vdW-DF3-opt1 gives PdNiAgIn2 (P3m1) (at 8 GPa) an average volume per atom of 16.8 Å3/atom.
PET-MAD-S 1.6 (machine-learned potential) gives Cu3Au-type Pt3Ti an average volume per atom of 15.0 Å3/atom. Measurements on it find a volume of 14.80 Å³/atom (diffraction).
vdW-DF-cx predicts that monoclinic CaMg3Se4 (Cm) (-3.6% strain applied along the [010] axis) has an average volume per atom of 28.5 Å3/atom.
MACE-MPA-0 (machine-learned potential) predicts that orthorhombic KRb3Cl4F4 (Amm2) has an average volume per atom of 26.8 Å3/atom.